First-principles data

PET-OMat-S (machine-learned potential) run on monoclinic Co1 Ru1 Si2 in P21, +1.2% shear strain between [010] and [100] finished: strain energy = 0.595 meV/atom, shear stress τ = 1.304 GPa
MACE-MPA-0+D3(BJ) (machine-learned potential) run on monoclinic Al1 Ga2 In3 Sb6 in Cm, -1.5% biaxial strain in the (001) plane finished: strain energy = 4.515 meV/atom, mean biaxial stress (tension positive) = -1.547 GPa
PBE+D3(BJ) run on trigonal Se4 Sn1 V1 in P-3m1, -1.2% biaxial strain in the (0001) plane finished: DOS spin polarization near E_F = 66.44 %, largest single-site spin moment (m_max) = 1.236 Bohr magnetons, strain energy = 2.274 meV/atom, mean biaxial stress (tension positive) = -1.429 GPa
r2SCAN meta-GGA run on orthorhombic Hf2 O8 Si1 Zr1 in Pmm2 finished: formation energy = -3.20 eV/atom
MACE-MPA-0 (machine-learned potential) run on B20 CoSi finished: formation energy = -0.61 eV/atom; vs experimental value: formation enthalpy = -95 kJ/mol, or -0.49 eV per atom (give or take 0.021, at 298 K, by Knudsen effusion mass spectrometry)
GGA-PBEsol run on tetragonal Fe1 Ni1 Pd1 Pt1 in P4/mmm, +1.2% biaxial strain in the (001) plane finished: mean atomic volume = 13.2 Å³/atom
r2SCAN meta-GGA run on MnSe2O5 in C2/c finished: magnetic moment = 0.00 μB/atom
r2SCAN meta-GGA run on TaTiC2 in P4/mmm finished: D(E) averaged from about 0.2 eV below to about 0.2 eV above E_F = 0.276 states/eV per atom, average v_F = 7.499 10⁵ m/s
GGA-PBEsol run on gupeiite (Fe3Si) finished: magnetic moment = 1.24 μB/atom; vs experimental value: saturation moment per atom = 1.21 μB (D0_3 (AlFe3 type), 6.5 K)
Stillinger-Weber (force field) run on Mo1 S1 Se1, nanosheet, +2% biaxial strain in its plane finished: lowest optical-branch frequency at the BZ center (negative for an imaginary mode) = 200.9 1/cm
PET-OMat-S (machine-learned potential) run on orthorhombic ordered Cd0.75Mg0.25Se in Cmmm finished: mean atomic volume = 23.1 Å³/atom
PBE0 run on tetragonal ordered In0.25Ga0.75As in P-4m2, on the lattice of InGa3P4 finished: calculated band gap = 2.50 eV; vs experimental value: In0.25Ga0.75As (alloy, F-43m): band gap = 1.18 eV (film, strained on GaAs, optical measurement)
GGA-PBE run on CoPtNi2 in R-3m finished: D(E) averaged from about 0.2 eV below to about 0.2 eV above E_F = 1.243 states/eV per atom, average v_F = 3.036 10⁵ m/s, DOS spin polarization near E_F = -71.96 %, largest single-site spin moment (m_max) = 1.799 Bohr magnetons, intraband plasma frequency ω_p (isotropic average) = 6.419 eV, basal-plane Drude plasma energy ħω_p = 6.966 eV
GGA-PBE run on Pb2MnS3 in C2/m (remark: doubtful: it includes the strain energy of another functional's geometry) finished: formation energy = -0.48 eV/atom
vdW-DF-C09 run on cubic Cd7 Pd3 in Im-3m (remark: doubtful: it includes the strain energy of another functional's geometry) finished: formation energy = -0.17 eV/atom
GGA-PBEsol run on CsRbOs4O12 in I-4m2, -2% biaxial strain in the (001) plane (remark: doubtful: the cells may differ in a second way, such as a distortion that only some of them made, so their differences needn't come from the stated change) finished: strain energy = 7.148 meV/atom